{"compound": "CdZnSi2As4", "space_group": "I-4", "method": "r2SCAN+rVV10", "formation enthalpy [eV atom⁻¹]": -0.22}
{"compound": "B20 PdGa", "method": "r²SCAN", "formation enthalpy [eV atom⁻¹]": -0.66, "experiment": "formation enthalpy -143 kJ/mol, or -0.742 eV per atom (give or take 0.024, by high-temperature direct synthesis calorimetry)"}